First-principles data

| Crystal | Space group | System | Method | Remark | Result | lab value |
|---|---|---|---|---|---|---|
| SnFeCd | P4/nmm | - | rVV10 | - | mean atomic volume 20.5 Å³/atom | - |
| Ni2W | Immm | - | GAM | - | near-Fermi-level density of states (DOS, window half-width ≈ 0.2 eV) 0.612 states/eV per atom; average electron speed at the Fermi level 3.939 10⁵ m/s | - |
| SnCdAg2S4 | I-42m | - | PET-MAD-S 1.6 (machine-learned potential) | - | enthalpy of formation -0.47 eV per atom | SnCdAg2S4 (phase not stated): formation enthalpy = -383.3 kJ/mol (298 K) |
| AgNaF6 | R-3 | - | M11-L | - | calculated E_g^dir 2.632 eV | - |
| ordered In0.5Ga0.25Al0.25As0.75P0.25 | Cm | -2% equibiaxial strain in (001) | MACE-MPA-0+D3(BJ) (machine-learned potential) | - | lowest optical phonon frequency at Γ (imaginary shown as negative) 51.33 cm-1 | - |
| F (fluorine) | Fmmm | at p = 2 GPa | rVV10 | - | calculated E_g^dir 1.371 eV | - |
| PtSrTeO6 | P312 | -4.5% equibiaxial strain in (0001) | GGA-PBEsol | - | lowest optical phonon frequency at Γ (imaginary shown as negative) 122.3 cm-1; mean high-frequency relative permittivity 4.254; static refractive index n(0) averaged over directions 2.063; double refraction (n_e − n_o) -0.339 | - |
| NiFe2Nb | P4/mmm | at p = 2.5 GPa | r²SCAN | without LO-TO splitting | ω_max(Γ) 289 cm-1 | - |
| Ir2BaSi2 | I4/mmm | - | GGA-PBEsol | - | mean atomic volume 19.6 Å³/atom | - |
| B2 GaRh | - | - | LDA | - | mean atomic volume 13.2 Å³/atom | volume = 13.55 Å³/atom (diffraction) |
| In7P6Sb | R3m | under +1.5% shear between [1-100] and [11-20] | GGA-PBEsol | without LO-TO splitting | ω_max(Γ) 322 cm-1 | - |
| Ag2HgGeS2Te2 | Fmm2 | - | LDA | doubtful: it includes the strain energy of another functional's geometry | enthalpy of formation -0.12 eV per atom | - |
| Y2O2Te (yttrium oxytelluride) | I4/mmm | at p = 10 GPa | GGA-PBEsol | - | calculated E_g^dir 2.232 eV | - |
| ordered CsBeBr2.5Cl0.5 | Cm | - | optPBE-vdW | - | average electron effective mass 0.35 m₀ | - |
| InAl2BN4 | P-42m | +1% biaxial strain in the (001) plane | MS2 | - | calculated E_g^dir 2.069 eV | - |
| PbThCs2SeS3 | Pm | - | HSE | - | lowest optical phonon frequency at Γ (imaginary shown as negative) 32.53 cm-1 | - |
| K2CsNbO4 | I-4 | - | GGA-PBEsol | - | VRH shear modulus G 8.96 GPa; VRH-averaged elastic modulus E 24.55 GPa; elastic stiffness c11 39.18 GPa; elastic stiffness c12 24.16 GPa; elastic stiffness c13 27.75 GPa | - |
| AlZn2Pd3 | Cmmm | - | GGA-PBEsol | - | near-Fermi-level density of states (DOS, window half-width ≈ 0.2 eV) 0.381 states/eV per atom | - |
| Ni2P (dinickel phosphide) | Fm-3m | - | LDA | - | mean atomic volume 11.3 Å³/atom | Ni2P (P-62m): volume = 11.17 Å³/atom (diffraction) |
| Zr2VGa3 | R-3m | - | HSE | - | magnetization M 0.29 μB per atom | - |
| Ca3Sn2PbSe6 | C2/m | - | GGA-PBEsol | - | enthalpy of formation -1.26 eV per atom | - |
| Ba2NF | R-3m | +0.8% biaxial strain in the (0001) plane | r²SCAN | - | mean atomic volume 23.1 Å³/atom | - |
| CdMnSe2 | Pmm2 | - | r²SCAN | not the ground state | directionally averaged hole effective mass (harmonic mean) 0.252 m₀; maximum local spin moment 4.525 μB | - |
| NbSc3O | Pm-3m | - | MACE-MPA-0 (machine-learned potential) | - | VRH shear modulus G 38.76 GPa; VRH-averaged elastic modulus E 103.0 GPa; elastic stiffness c11 127.6 GPa; elastic stiffness c12 87.23 GPa; elastic stiffness c44 59.86 GPa; ν_VRH 0.329 | - |